DFT results

CuMg2ScO4 [P-3m1] was studied in r²SCAN, where its average volume per atom equals 12.2 Å³/atom.
Hf3Cu4Sn4 [I-42m] was studied in r²SCAN, where its average volume per atom equals 20.8 Å³/atom.
Ag$_{16}$Mg$_7$PtSi$_8$Se$_{32}$ [P$\bar{4}$2m, No. 111] was studied in HSEsol, where its average volume per atom equals 24.4 Å³/atom.
AgBeAlTe3 [Cc] was studied in r2SCAN+rVV10, where its average volume per atom equals 27.4 Å³/atom.
indium arsenate [P2/c, No. 13] was studied in r2SCAN+rVV10, where its average volume per atom equals 10.7 Å³/atom.
Within r2SCAN+rVV10, VTc$_2$Ga [Fm$\bar{3}$m, No. 225] is found to have an average volume per atom of 13.7 Å³/atom.
Within r²SCAN, WReO$_6$ [P6/mmm, No. 191] is found to have an average volume per atom of 14.7 Å³/atom.
La$_4$GeN$_2$ [Cmcm, No. 63] was studied in r²SCAN, where its average volume per atom equals 23.2 Å³/atom.
Within r²SCAN, Hf$_2$Ta$_2$Cu$_2$Ge$_2$Si$_4$SeS [P4mm, No. 99] is found to have an average volume per atom of 15.7 Å³/atom.
CaTi6C3O6 [P-31m] was studied in r²SCAN, where its average volume per atom equals 11.7 Å³/atom.
Within r²SCAN, pyrochlore Pt$_2$In$_2$O$_7$ is found to have an average volume per atom of 11.3 Å³/atom.
Within r²SCAN, GaAlTeO$_6$ [P4$_2$nm, No. 102] is found to have an average volume per atom of 10.0 Å³/atom.
HgInAsSe [R3m, No. 160] was studied in r2SCAN+rVV10, where its average volume per atom equals 28.5 Å³/atom.
Within r²SCAN, WTc$_3$C$_2$ [P6$_3$/mmc, No. 194] is found to have an average volume per atom of 11.6 Å³/atom.
Within r²SCAN, Al$_2$WO$_6$ [P4$_2$/mnm, No. 136] is found to have an average volume per atom of 9.6 Å³/atom.
MgBe$_2$F$_6$ [I4/mmm, No. 139] was studied in HSE06, where its average volume per atom equals 21.7 Å³/atom.
Within r²SCAN, CaLu$_2$O$_4$ [P4$_1$22, No. 91] is found to have an average volume per atom of 14.6 Å³/atom. When CaLu2O4 (Pnma) is measured, the volume is 13.29 Å³/atom (diffraction).
BaSr$_3$Mn$_2$Ti$_2$O$_{12}$ [P$\bar{4}$m2, No. 115] was studied in r²SCAN, where its average volume per atom equals 11.6 Å³/atom.
Within r²SCAN, NaScTi$_2$Se$_2$S$_4$ [C2/m, No. 12] is found to have an average volume per atom of 23.3 Å³/atom.
Ti$_2$Sb$_2$O [P4/mmm, No. 123] was studied in r²SCAN, where its average volume per atom equals 22.2 Å³/atom.
Within r2SCAN+rVV10, BaSc$_4$Nb$_2$Te$_4$ [P4/mmm, No. 123] is found to have an average volume per atom of 27.4 Å³/atom.
CaCuN [P4$_2$/mmc, No. 131] was studied in r²SCAN, where its average volume per atom equals 15.1 Å³/atom.
Within r2SCAN+rVV10, CsRbAl$_2$Te$_4$ [C2/c, No. 15] is found to have an average volume per atom of 38.2 Å³/atom.
silver aluminum sulfide [Pmc2$_1$, No. 26] was studied in r2SCAN+rVV10, where its average volume per atom equals 21.0 Å³/atom. In the lab, AgAlS2 (P3m1) shows a volume of 18.14 Å³/atom (diffraction).